ordered In0.25Al0.75P (I-42m) by TASK -> theoretical VBM–CBM gap 2.61 eV
AuRb5I4 (I4/mmm), +0.5% biaxial strain in the (001) plane by GGA-PBEsol -> strain energy E_s 0.212 meV/atom, average in-plane stress (tensile positive) 0.142 GPa
GaZn2Pt2 (P-3m1) by SevenNet-0 (machine-learned potential) -> volume 16.7 Å³/atom
Zr2TaNbO8F2 (P2), +2.25% biaxial strain in the (001) plane by HSE -> lattice parameter a 6.338 angstrom, lattice parameter b 4.215 angstrom, unit cell dimension c 7.131 angstrom, crystal density 5.424 g/cm^3, average nearest-neighbor distance 1.951 angstrom, shortest center-to-vertex distance in the Zr coordination polyhedron 2.042 angstrom
Mn6InGaC2 (Fm-3m) by r²SCAN (remark: without LO-TO splitting) -> ω_max(Γ) 627 cm-1
ZnPt2La2 (C2/m) by HSEsol -> volume 22.2 Å³/atom
ZnBa2O2Cl2 (C2/m) by HSE06+BSE -> exciton binding energy (lowest direct state) 1.122 eV, excitation energy of the lowest-lying bright excitonic state 5.103 eV, n(589 nm) with excitonic effects 1.979
Ba4AsSe2Br (P2/m) by HSE -> theoretical direct band gap 1.130 eV
Al2NbHf3 (P-3m1) by r²SCAN -> density of states within about 0.2 eV of the Fermi energy 0.843 states/eV per atom, Drude plasma energy ħω_p averaged over directions 3.132 eV, in-plane Drude plasma frequency 2.858 eV, Drude plasma frequency for light polarized along c 3.617 eV, ρ_0λ averaged over transport directions 14.98 10⁻¹⁶ Ω m², ρ_0λ within the basal plane 17.33 10⁻¹⁶ Ω m²
YLaMg4 (F-43m), -4.5% biaxial strain in the (110) plane, other dimensions held by LDA -> density of states within about 0.2 eV of the Fermi energy 1.011 states/eV per atom
wurtzite CdO (P63mc) by r²SCAN -> lattice parameter a 3.666 angstrom, unit cell dimension c 5.660 angstrom, crystal density 6.474 g/cm^3, average nearest-neighbor distance 2.200 angstrom, shortest center-to-vertex distance in the Cd coordination polyhedron 2.200 angstrom, longest Cd–neighbour distance in the first coordination sphere 2.229 angstrom [observed: CdO (rock-salt, Fm-3m): density = 8.15 g/cm³]
AlB4N4P (R3m), +2.4% shear strain between [11-20] and [1-100] by HSE (remark: doubtful) -> theoretical VBM–CBM gap 0.27 eV
PtIrGe (F-43m) by PET-OMat-S (machine-learned potential) (remark: without LO-TO splitting) -> ω_max(Γ) 234 cm-1
GaTi4O2S (P-6m2) by r²SCAN -> formation energy from the elements -1.76 eV atom⁻¹
ordered Zr4Zn0.5Cd0.5Ga (P422) by HSEsol -> density of states within about 0.4 eV of the Fermi energy 0.707 states/eV per atom, highest zone-center phonon frequency of the computed cell 288.7 cm-1
ordered In0.5Al0.5As0.75Sb0.25 (R3m), +3% uniaxial strain along [1-100], other dimensions held by LAK (remark: doubtful: so small a gap may close between the k-points) -> theoretical VBM–CBM gap 0.04 eV
YCdRbF6 (P312) by PET-MAD-S 1.6 (machine-learned potential) -> volume 20.1 Å³/atom
Zn3AuPd2 (P4/mmm) by vdW-DF3-opt1 -> theoretical VBM–CBM gap 0.00 eV
BaSiN2 (I-42d) by GGA-PBEsol (remark: without LO-TO splitting) -> ω_max(Γ) 966 cm-1
Ga4HgP4S (R3m) by PET-OMAD-S (machine-learned potential) -> bulk modulus B 75 GPa
Zn4HfAg (P6/mmm), on the lattice of MgHfZn4 by LDA -> density of states within about 0.2 eV of the Fermi energy 0.388 states/eV per atom
ordered CuAlSe0.5S0.5Te (C2) by MACE-MPA-0+D3(BJ) (machine-learned potential) -> frequency of the lowest Γ-point optical mode (negative values denote imaginary frequencies) 46.38 cm-1
Bi2SnZn (I-42d), -0.75% uniaxial strain along [001] by PET-OMat-S (machine-learned potential) -> volume 36.3 Å³/atom
Mo2Si (I4/mcm), on the lattice of Ta2Si by r²SCAN -> average nearest-neighbor distance 2.606 angstrom, Mo-site bond length averaged over the 15 nearest neighbours 3.015 angstrom
AlSe (P63/mmc) by r2SCAN-L (remark: doubtful: it includes the strain energy of another functional's geometry) -> relative total energy (R3m phase taken as zero) 439.1 meV/atom
ordered Zn0.5Hg0.5Se0.25S0.75 (P1) by GGA-PBEsol -> electron band mass 0.12 m_0
Ga7P2As3Sb2 (R3m) by PET-MAD-S 1.6 (machine-learned potential) -> elastic stiffness c44 35.73 GPa, Poisson's ratio (Voigt–Reuss–Hill average) 0.239, calculated Vickers hardness (empirical relation) 5.917 GPa, v_L (polycrystal) 4.736 km/s, transverse wave speed c_T in a polycrystalline solid 2.774 km/s, Debye temperature from elastic constants 318.7 K
ordered Na0.5Li0.5ScTe2 (I-4), on the lattice of NaLiGa2Te4 by HSE -> theoretical direct band gap 2.880 eV
Ga2B2As2PSb (P2) by r²SCAN -> B-site bond length averaged over the 4 nearest neighbours 2.184 angstrom
KMg4Sb3 (R-3m) by r²SCAN -> formation energy from the elements -0.60 eV atom⁻¹
zinc-blende BP, -1% uniaxial strain along [110] by GGA-PBEsol -> theoretical direct band gap 3.219 eV [observed: BP (F-43m): smallest direct gap = 4.25 eV (film, photo- and electroreflectance)]
Cu2MnSiSe4 (I-42m), +1.6% biaxial strain in the (001) plane, other dimensions held by HSE -> frequency of the lowest Γ-point optical mode (negative values denote imaginary frequencies) 60.49 cm-1